Computed values

Calculations on 3R-MoS2 with HSE06@PBE yield a computed bandgap energy of 1.2 eV. With PBEsol, we obtain for the CaBAs (010) surface in C2/m, monoclinic (5.3 Å film) a computed bandgap energy of 0.0 eV. As measured, MnO2 (P42/mnm) has a band gap of 0.26 eV (powder). With PBEsol, we obtain for ramsdellite MnO2 (remark: not the ground state) a computed bandgap energy of 0.5 eV. With HSE06@PBE, we obtain for the (100) surface of Li2AgAlN2 in Pmn21 (4.8 Å film) (remark: doubtful: the cells may differ in a second way, such as a distortion that only some of them made, so their differences needn't come from the stated change) a computed bandgap energy of 1.6 eV. Experiment gives AlGaO3 (alloy, R-3c) a band gap of 6.45 eV (film, XPS energy-loss onset). With PBEsol+D3(BJ), we obtain for AlGaO3 in R32 a computed bandgap energy of 4.0 eV. In experiments on bulk LaIn3 (Pm-3m), the band gap is 0 eV (a metal, no gap). With revPBE, we obtain for a (111) slab of LaIn3 intermetallic in Pm-3m, cubic (5.4 Å film) a computed bandgap energy of 0.0 eV. With PBE, we obtain for Ga5P2As2Sb in R3m, rhombohedral a computed bandgap energy of 0.0 eV. With PBE, we obtain for a (001) slab of Pt2Ni3 intermetallic in C2/m, monoclinic (4.2 Å film) a computed bandgap energy of 0.0 eV. When bulk SiC (3C, F-43m) is measured, the band gap is 2.23 eV. Calculations on the 3C-SiC (110) surface in F-43m, cubic (6.2 Å film, hydrogen-capped) with LDA yield a computed bandgap energy of 2.4 eV. Calculations on a (110) slab of CaAu2Cd intermetallic in Fm-3m, cubic (7.3 Å film) with PBEsol yield a computed bandgap energy of 0.0 eV. With PBEsol, we obtain for a film with its surfaces parallel to the (10-10) planes of tantalum molybdenum nitride (TaMoN2) (about 8 Å thick, with C for the outermost N) a computed bandgap energy of 0.0 eV. With HSEsol, we obtain for a two-dimensional (2D) nanosheet of tungsten telluride (WTe2) a computed bandgap energy of 1.7 eV.